Simulation summary

Q: What does PBEsol give for rhombohedral HfNb3N4 (R-3m) (at 4 GPa)?
A: The DOS within ~0.2 eV of E_F is 0.389 states/eV per atom.

Task: estimate the RPBE result for Zr4IrCu3 (P4/mmm).
Answer: volume per atom 18.0 A^3/atom

Q: What does revPBE give for monoclinic Li4YTaO6 (C2) (remark: doubtful: it includes the strain energy of another functional's geometry)?
A: The formation energy from the elements is -2.51 eV atom⁻¹.

Q: What does PBE give for tetragonal Mo2MnB2 (P4/mbm)?
A: The maximum local spin moment is 2.040 Bohr magnetons.

Task: estimate the non-SCC DFTB (tight binding) result for alpha-quartz silicon dioxide.
Answer: ΔE (vs. C2/c phase) -6.82 meV per atom

Task: estimate the PBE result for Pb3SnTe4 (P4/mmm).
Answer: unit-cell edge length a 4.614 Å, c 13.09 Å, crystal density 7.453 g/cm³ and average nearest-neighbor distance ⟨d_NN⟩ 3.249 Å

Q: What does rVV10 give for monoclinic In4S3Te3 (C2/m) ((100) biaxial strain, ε = -1%)?
A: The DOS within ~0.2 eV of E_F is 0.178 states/eV per atom, the E_strain is 1.230 meV per atom and the mean in-plane stress (negative in compression) is -0.750 GPa.

Q: What does PBEsol give for trigonal WCo2Cu (P3m1)?
A: The crystal density is 12.37 g/cm³, the average nearest-neighbor distance ⟨d_NN⟩ is 2.480 Å, the unit-cell edge length a is 2.620 Å, the c is 8.246 Å and the ⟨d⟩ from the W site to its 12 NNs is 2.635 Å.

Q: What does HSEsol give for monoclinic Pb2STe (C2/m)?
A: The calculated direct gap E_g,dir is 0.911 eV.

Task: estimate the PBE+D3(BJ) result for NbSbBr (P3m1) (-0.5% biaxial strain in the (0001) plane).
Answer: DOS within ~0.2 eV of E_F 0.627 states/eV per atom, ⟨v_F⟩ 3.751 10⁵ m/s, E_strain 0.620 meV per atom and mean in-plane stress (negative in compression) -0.899 GPa

Task: estimate the LAK result for Ag3CdNiSe4 (P-43m) (no spin).
Answer: DOS within ~0.4 eV of E_F 0.754 states/eV per atom

Q: What does PBE give for orthorhombic NbRu3O8 (Cmmm) (at 2 GPa)?
A: The volume per atom is 10.9 A^3/atom.

Task: estimate the PBE result for In2GaAlO6 (P-6m2) (-1.6% uniaxial strain along [0001]).
Answer: unit-cell edge length a 3.346 Å, c 11.93 Å, crystal density 6.064 g/cm³, average nearest-neighbor distance ⟨d_NN⟩ 1.976 Å, shortest O nearest-neighbour distance 1.867 Å and maximum first-shell bond length around oxygen 2.203 Å

Task: estimate the r2SCAN result for a sheet of chromium(III) bromide.
Answer: calculated bandgap energy 2.14 eV

Task: estimate the r2SCAN result for monoclinic Si5GeP8 (Cc).
Answer: volume per atom 20.7 A^3/atom

Q: What does rev-vdW-DF2 give for monoclinic Cu2SnSiO4 (Cm)?
A: The DOS within ~0.2 eV of E_F is 0.451 states/eV per atom.

Q: What does PBEsol give for tetragonal SrAgSeF (P4/nmm)?
A: The volume per atom is 19.6 A^3/atom.

Task: estimate the PBEsol result for rutile-type calcium dibromide (uniaxial strain ∥ [110]: -2%).
Answer: mean ε_trans 0.432 %

Q: What does PET-OMat-S (machine-learned potential) give for tetragonal Be12Ti?
A: The formation energy from the elements is -0.18 eV atom⁻¹.

Q: What does EAM (force field) give for hexagonal close-packed rhenium (uniaxial strain ∥ [1-100]: +0.8%) (remark: without LO-TO splitting)?
A: The highest phonon wavenumber at q = 0 (without LO–TO splitting) is 249 cm-1.

Q: What does PBE give for rhombohedral YFe7Co3 (R-3c)?
A: The unit-cell edge length a is 7.198 Å and the c is 20.02 Å.

Task: estimate the HSE06 result for wolframite-type manganese(II) tungstate (spin-polarized, FM).
Answer: magnetic moment per atom 0.83 μB per atom

Task: estimate the MACE-MPA-0 (machine-learned potential) result for scheelite-type cerium(III) arsenate.
Answer: G_Hill 43.63 GPa, Hill Young's modulus E_H 116.6 GPa, elastic constant C11 191.4 GPa, elastic constant C12 102.7 GPa, elastic constant C13 85.45 GPa and elastic constant C33 151.1 GPa

Q: What does BLYP give for cubic calcium titanium oxide (at 8 GPa)?
A: The volume per atom is 11.5 A^3/atom.
When CaTiO3 (Pnma) at ambient pressure is measured, the volume is 11.18 Å³/atom (diffraction).